Calculations on the (1 2 1) face of Hf3Cu4Ga4 (space group Immm, No. 71) with r2SCAN yield a surface energy of 1.7 J/m².
Calculations on ZrSnSe4 (space group Imm2, No. 44) with r2SCAN yield a magnetic moment of 0.0 μB per atom.
Calculations on AgAlTe2 (space group I-42d) with HSE06+D3 yield a calculated least direct gap of 2.31 eV, a calculated band gap with spin-orbit coupling of 2.11 eV, a density of 5.54 g/cm³ and an energy above competing phases of -28 meV/atom. As measured, it has a band gap of 2.27 eV and a band gap of 2.27 eV (300 K, room-temperature measurement quoted from Tell et al.).
With HSE06+D3, we obtain for Li2SnSiS4 (space group I-42m, No. 121) a volume of 19 Å³ per atom.
With HSE06, we obtain for C40 WSi2 a calculated band gap of 0.4 eV. Measurements on WSi2 (hexagonal, P6222) find a band gap of 0.4 eV (film, from temperature dependence of resistivity, resistivity versus temperature).
With the study of a defect (r2SCAN+rVV10, against HSE06's band edges, with one trapped carrier's self-interaction removed), we obtain for the N_Te defect in MgZnTe2 (space group P-4m2, No. 115) a defect's formation energy in mid-gap, under the growth that favours it of 1.57 eV.
With HSE06, we obtain for Lu2Mo4O15 (space group P21/c, No. 14) a calculated band gap of 4.9 eV.
With r2SCAN, we obtain for Cu8SiS6 (space group Pmn21) an electronic permittivity by r2SCAN of 9.29.